Simulation summary

compound & theory & mean atomic volume [Å³/atom] & measured \\
\hline
B2 TlBr & r2SCAN-L & 32.2 & volume 31.52 Å³/atom (diffraction) \\